First-principles data

Crystal & Symmetry & Case & Method & Remark & Result & experimental value \\
\hline
Ra & - & (110) slab, around 11 angstroms thick, outermost radium swapped out for hafnium & GGA-PBEsol & - & average nearest-neighbour interatomic distance 2.951 angstrom; vertical distance between the top and bottom atoms 3.032 angstrom; distance from a substituted site to the nearest host atom in the film 2.951 angstrom & - \\
rhombohedral BiSbSeTe$_{2}$ & R3m & freestanding sheet, number of layers: 3 & LDA & doubtful & electron affinity χ 4.85 eV & - \\
Ti4Nb3Al9 & P4/mmm & Zr substituting for Ti (site 3 of 3), 1 in 8 & r²SCAN & - & substitution energy -0.11 eV & - \\
orthorhombic Sb$_{2}$Se$_{3}$ & Pnma & freestanding sheet, number of layers: 2 & RPBE+D3 & - & ionisation energy 4.68 eV & Sb2Se3 (orthorhombic, Pbnm setting, Pnma): ionisation energy = 5.13 eV ((100) face, XPS valence band edge and secondary electron cut-off) \\
AuAg$_{3}$ & - & (0001) slab, around 10 angstroms thick, outermost silver swapped out for indium & GGA-PBEsol & - & vacuum work function 4.19 eV & - \\
tetragonal Pt$_{5}$TlSi & P4/mmm & Pb incorporated on the Tl sublattice (Pb$_{\mathrm{Tl}}$), ε$_{biaxial}$ = +2.25%, strain plane (001) in the ordered-cell basis, doping level 1/4 & PET-MAD-S 1.6 (machine-learned potential) & - & substitution energy -0.23 eV & - \\
monoclinic BiSbTe$_{3}$ & P2$_{1}$/m & freestanding sheet, number of layers: 2 & HSE06@PBE & - & calculated smallest valence-to-conduction band gap at the same k-point 0.744 eV & - \\
monoclinic Mo$_{3}$S$_{4}$SeTe & Cm & freestanding sheet, 1 monolayer & r2SCAN+rVV10 & doubtful & electron affinity χ 3.87 eV & - \\
trigonal NbWS$_{3}$Se & P3m1 & neutral O interstitial (O$_{\mathrm{i}}$), 24-atom host supercell, chemical potentials taken from the elemental phases & PBE+D3(BJ) & - & defect formation energy -0.30 eV & - \\
monoclinic ordered Pt$_{3}$Si$_{0.5}$Ge$_{1.5}$ & C2/m & - & PET-OMat-S (machine-learned potential) & - & bulk modulus 172 GPa & - \\
HgTe & F-43m & - & LDA & - & bulk modulus 47 GPa & bulk modulus = 42.3 GPa \\
hexagonal RhCo & P6$_{3}$/mmc & - & GGA-PBEsol & - & atomic volume 12.3 Å³/atom & - \\
wurtzite GaN & - & - & PET-OMAD-S (machine-learned potential) & - & atomic volume 11.4 Å³/atom & volume = 11.52 Å³/atom (diffraction) \\
Bi2ZnS4 & I-42d & - & PET-OMAD-S (machine-learned potential) & - & second-order elastic constant C$_{44}$ 18.57 GPa; highest Γ-point phonon frequency of the simulation cell 307.2 cm⁻¹; Poisson's ratio from the Hill-averaged bulk and shear moduli 0.339; longitudinal wave velocity of the polycrystalline aggregate 3.834 km/s; transverse elastic wave velocity in the polycrystal 1.891 km/s; Debye temperature (elastic) 215.2 K & - \\
cubic Ag$_{3}$PO$_{4}$ & P-43n & - & GGA-PBEsol & - & ΔH$_{f}$ -1.08 eV atom⁻¹ & formation enthalpy = -988.31 kJ/mol, or -1.2804 eV/atom \\
Co2Pt3Ni & C2/m & (100) surface, 6.5 Å film & GGA-PBEsol & - & N(E) within ~0.2 eV of E$_{F}$ 1.444 states/eV per atom; spin polarisation in the vicinity of the Fermi level -70.37 %; highest spin moment of any atom 1.951 μ_B & - \\
Cd3SSeTe & P3m1 & (11-20) surface, 4.4 Å film & HSE & - & calculated band gap 2.83 eV & - \\
(11-20) trigonal ordered Mg$_{0.5}$Zn$_{0.5}$O surface & P3m1 & 6.6 Å thick film & PET-MAD-S 1.6 (machine-learned potential) & - & surface energy γ 1.34 J m⁻² & - \\
trigonal NbWS$_{3}$Te & P3m1 & In incorporated on the W sublattice (In$_{\mathrm{W}}$), substituted fraction x = 1/4 & PBE+D3(BJ) & - & a 3.385 angstrom; lattice constant c 12.32 angstrom; ⟨d⟩ from the doped site to its 6 NNs 2.600 angstrom; lattice volume change on a per-atom basis 6.189 % & - \\
6R-PbI2 & R-3m & sheet, 1 layer & revPBE+D3(BJ) & - & cleavage energy E$_{cl}$ 0.28 J m⁻² & - \\
WC-type NbN & P-6m2 & Ta incorporated on the Nb sublattice (Ta$_{\mathrm{Nb}}$), 25% Ta doping & GGA-PBE & - & N(E) within ~0.4 eV of E$_{F}$ 0.110 states/eV per atom & - \\
monoclinic Mo$_{4}$S$_{5}$SeTe$_{2}$ & Cm & freestanding sheet, number of layers: 2 & PBE0@PBE & doubtful & electron affinity χ 3.07 eV & - \\
rhombohedral YGa$_{3}$O$_{6}$ & R3 & - & r²SCAN & doubtful: it includes the strain energy of another functional's geometry & ΔH$_{f}$ -2.50 eV atom⁻¹ & - \\
D0c Pt$_{3}$Al & - & neutral Pt-site vacancy (V$_{\mathrm{Pt}}$) (site 1 of 2), 32 atoms per supercell & GGA-PBEsol & - & average outward displacement of the defect's nearest neighbors -0.047 angstrom; greatest distance moved by any host atom 0.056 angstrom & - \\